Calculations on Co5Si2B (space group I4/mcm) with DFT-r2SCAN yield an increase in Raman shift of the highest-energy Raman-allowed mode under a linear compression of 1% of 21.6 cm⁻¹.
Calculations on orthorhombic indium monosulfide with r2SCAN+rVV10 with independent particles and HSE06's gap, at 589 nm yield an optical birefringence at λ = 589 nm (provided ħω is below the direct bandgap) of 0.610 and a n at 589 nm (for ħω < direct Eg) of 3.23.
Calculations on 2H-AuAlO2 (space group P63/mmc) with r2SCAN+rVV10 yield a formation energy of -2.12 eV/atom.
With DFT-r2SCAN, we obtain for Sc2CF2 (space group C2/m) a formation energy of -2.54 eV/atom.
Calculations on Li2Ta2TeO9 (space group R3c) with DFT-r2SCAN yield a shear modulus of 117 GPa and a Young modulus of 286 GPa.
Calculations on TiVC2 (space group P-3m1) with DFT-r2SCAN yield a shear modulus of 215 GPa and a Young modulus of 518 GPa.
Calculations on InAlSe2 (space group I4/mcm) with r2SCAN+rVV10 yield a cell volume per atom of 25.3 Å³ per atom.
With DFT-r2SCAN, we obtain for InGeTaO6 (space group P312) a cell volume per atom of 11.4 Å³ per atom.
With r2SCAN+rVV10, we obtain for SmHgW2O8 (space group P21/c) a compression modulus of 37 GPa.
When CuCrO2 (R-3m) is measured, the thermal conductivity is 5.5 W/(m K) (polycrystal, 300 K). Calculations on 2H delafossite cuprous chromite (temperature: 300) with r2SCAN+U (remark: without scattering by spins) yield a phonon thermal conductivity κph in the direction where it is highest, from the Boltzmann equation with r2SCAN+U at 300 K of 80.64 W/m·K, an orientation-averaged κph at 300 K with all elements monoisotopic (Boltzmann transport, r2SCAN with a Hubbard U correction) of 71.85 W/m·K, a lattice thermal conductivity along the a axis at 300 K from the Boltzmann transport equation with r2SCAN+U of 64.20 W/m·K, a lattice contribution to the thermal conductivity along b at 300 K (Peierls–Boltzmann equation, r2SCAN with a Hubbard U correction) of 64.20 W/m·K and a κL along c at 300 K (r2SCAN+U, phonon BTE) of 80.64 W/m·K.
With r2SCAN+rVV10, we obtain for a (001)-oriented Na2InGaSn4 surface (space group P21) a surface formation energy of 0.73 J/m².
Calculations on a (411)-oriented Mg5Ga3 surface (space group I4/mcm) with DFT-r2SCAN yield a surface formation energy of 0.72 J/m².
With DFT-r2SCAN, we obtain for MoBO3 (space group P-62c) a compression modulus of 129 GPa.
Calculations on Zr2Ge (space group I4/mcm) with DFT-PBEsol yield a net magnetization of 0.00 μB/atom.
Calculations on AlZr8N7 (space group P63/mmc) with DFT-r2SCAN yield a shear modulus of 141 GPa and a Young modulus of 348 GPa.
Calculations on AlMo3O8 (space group P-1) with DFT-r2SCAN yield a maximum magnetic moment on an individual atom of 0.28 μB, a saturation magnetization of 0.00 T, a spin polarization ratio at the Fermi energy (absolute value) of 0.00 % and an energy gain of the FM state over the most stable alternative spin configuration of -4 meV per magnetic atom.
With DFT-r2SCAN, we obtain for a (11-26)-oriented Ti3O surface (space group R-3c) a work function φ of 3.31 eV.
With Boltzmann equation in the hybrid HSE06, we obtain for TiSn7O16 (space group Cmmm) (temperature: 300) a direction-averaged lattice thermal conductivity κ_lat at 300 K from the HSE06 phonon BTE of 24.62 W/m·K, a HSE06 lattice thermal conductivity along the least conductive direction at 300 K of 22.6 W/m·K, a max/min LTC anisotropy at 300 K (DFT-HSE06 + BTE) of 1.17 and an avg. phonon linewidth/frequency (300 K, BTE, HSE06) of 1.06 %.
Calculations on CuNb2O6 (space group I222) (temperature: 300) with DFT-HSE06 (remark: without scattering by spins) yield a κL along the highest-κL direction (BTE, HSE06, 300 K) of 9.57 W/m·K, an orientation-averaged phonon thermal conductivity at 300 K excluding phonon-isotope scattering (BTE with the HSE06 hybrid functional) of 7.08 W/m·K, a lattice contribution to the a-axis thermal conductivity at 300 K (HSE06 + BTE) of 6.37 W/m·K, a lattice thermal conductivity along the b axis at 300 K from the Boltzmann transport equation with HSE06 of 9.57 W/m·K and a HSE06 κph(300 K) along the crystallographic c axis from the Peierls–Boltzmann equation of 5.22 W/m·K.
Calculations on Al4As2S3 (space group P1) with r2SCAN+rVV10 yield a cell volume per atom of 22.3 Å³ per atom.
With DFT-r2SCAN, we obtain for Re14RuOs (space group P3m1) a cell volume per atom of 14.6 Å³ per atom.
Calculations on KNaCaSiS4 (space group P21) with DFT-HSE06 yield a net magnetization of 0.00 μB/atom.
Calculations on Bi7Ga2O11 (space group Aem2) (wavelength: 555, thickness: 200) with r2SCAN, from the optical spectrum yield a Drude plasma energy ħω_p of 2.41 eV.
With DFT-r2SCAN, we obtain for PbNb2O6 (lead metaniobate) (space group Pbcn) a formation energy of -2.59 eV/atom.